Calculations on monoclinic Mg$_4$HgPbSe$_4$Te$_2$ (Cm, No. 8) with DFT-PBEsol (remark: doubtful: two programs disagree under PBEsol) yield a hole mass (harmonic mean over directions) of 0.938 m_e.
With DFT-PBEsol, we obtain for orthorhombic CsC (Pnma, No. 62) an energy of formation of 0.3 eV/atom.
Calculations on a neutral vacancy on the phosphorus sublattice (3-fold site) in monoclinic CaP$_4$ (P2$_1$/c, No. 14) (simulation box of 30 atoms) with DFT-HSE06 yield a computed widest gap near the Fermi level of 0.932 eV, a computed gap between filled and empty levels of 0.932 eV, a net spin moment of the cell of 1 μB and a largest spin moment on one atom of 0.264 μB.
With MACE-MPA-0+D3(BJ) (machine-learned potential), we obtain for rhenium on the zinc site in 2H-ZnSe (1/24 substitution) a substitution energy of 4.3 eV.
With mBEEF, we obtain for aluminum on the silicon site in monoclinic Ba$_2$SiS$_4$ (P2$_1$/m, No. 11) (1/4 substitution) (remark: doubtful: it includes the strain energy of another functional's geometry) a substitution energy of 0.8 eV.
Calculations on tetragonal CoSn$_2$ (I4/mcm, No. 140) with DFT (LDA) yield an energy of formation of 0.0 eV/atom.
Calculations on the tetragonal Ba$_4$InO (001) surface (I4$_1$/a, No. 88) (t$_{film}$ = 13.5 Å) with DFT-PBEsol yield a work function of 2.1 eV.
With DFT-r2SCAN, we obtain for Li4Mg2Sn2SeS7 (P1) a mean electron mass of 0.47 m_e.
Calculations on neutral iron on the lithium site (site 4 of 4) in monoclinic Li$_4$NbFe$_3$O$_{12}$ (P2, No. 3) (simulation box of 40 atoms) with HISS (remark: not the ground state) yield a computed widest gap near the Fermi level of 1.060 eV, a computed gap between filled and empty levels of 1.060 eV, a net spin moment of the cell of 23 μB and a largest spin moment on one atom of 4.152 μB.
Calculations on monoclinic In$_4$Ga$_3$N$_7$ (Cm, No. 8) with optB88-vdW yield a computed gap between filled and empty levels of 0.015 eV.
When bulk Zn2NBr (Pna21) is measured, the band gap is 3.28 eV. With DFT-HSE06, we obtain for the orthorhombic Zn$_2$NBr (100) surface (Pna2$_1$, No. 33) (t$_{film}$ = 9.3 Å) a computed smallest direct gap of 2.871 eV.
Calculations on the neutral carbon interstitial in rhombohedral Ta$_4$Cr$_9$ (R-3m, No. 166) (chromium-rich, 52 atoms/cell) with DFT-HSE06 (remark: doubtful: it includes the strain energy of another functional's geometry) yield a defect formation energy of 0.0 eV.
Calculations on mercury on the gold site in orthorhombic KAuSe (Cmcm, No. 63) (1/8 substitution) with DFT-HSE06 (remark: doubtful: it includes the strain energy of another functional's geometry) yield a substitution energy of 1.2 eV.
Calculations on lanthanum on the barium site (site 2 of 2) in hexagonal BaGaGe (P6$_3$/mmc, No. 194) (1/12 substitution) with HSEsol yield a density of states within about 0.4 eV of the Fermi level of 0.344 states/eV per atom.
Calculations on tetragonal LiCd$_2$GaSe$_4$ (I-42m, No. 121) with PBEsol+U yield a hole mass (harmonic mean over directions) of 0.317 m_e.
With DFT-r2SCAN, we obtain for the hexagonal CmCl$_3$ (10-10) surface (P6$_3$/m, No. 176) (t$_{film}$ = 6.4 Å) an ionization energy of 8.0 eV.
Calculations on orthorhombic Ca$_2$AuGa (Amm2, No. 38) with HISS yield a computed band gap of 0.0 eV.
Calculations on a neutral Ge-on-Fe antisite in YFeGe2 (R-3m) (32-atom cell) with DFT-PBEsol (remark: not the ground state; doubtful) yield a density of states within about 0.4 eV of the Fermi level of 0.652 states/eV per atom, a spin polarisation near the Fermi level of -6.90 %, a net spin moment of the cell of 1.687 μB and a largest spin moment on one atom of 0.886 μB.
With MACE-MPA-0 (machine-learned potential), we obtain for a neutral vacancy on the platinum sublattice (site 4 of 5) in tetragonal TiFePt$_{14}$ (P4/mmm, No. 123) (32 atoms per supercell, pure elements as reference) a defect formation energy of 1.4 eV.
Calculations on hexagonal UReB$_3$ (P6$_3$/mmc, No. 194) with SCAN+rVV10 yield a density of states within about 0.4 eV of the Fermi level of 0.697 states/eV per atom.
With DFT-PBEsol, we obtain for the tetragonal Hf$_2$FeCu (110) surface (P4/mmm, No. 123) (t$_{film}$ = 8.8 Å) a net moment of 0.0 μB/atom.
With DFT-r2SCAN, we obtain for fluorine on the oxygen site in hexagonal FrYO$_2$ (P6$_3$/mmc, No. 194) (1/16 substitution) a lattice constant a of 3.583 Å, a lattice constant c of 14.05 Å, a mean distance from the doped site to its 3 nearest neighbours of 2.471 Å and a change in volume per atom of 1.387 %.
With MS-B86bl, we obtain for the orthorhombic Ti$_2$NbSn (001) surface (Cmcm, No. 63) (t$_{film}$ = 7.1 Å) (remark: doubtful: it includes the strain energy of another functional's geometry) a surface energy of 1.9 J/m2.
With DFT-r2SCAN, we obtain for barium on the strontium site in trigonal SrCaAu$_2$Sn$_2$ (P-3m1, No. 164) (1/6 substitution) a substitution energy of -0.1 eV.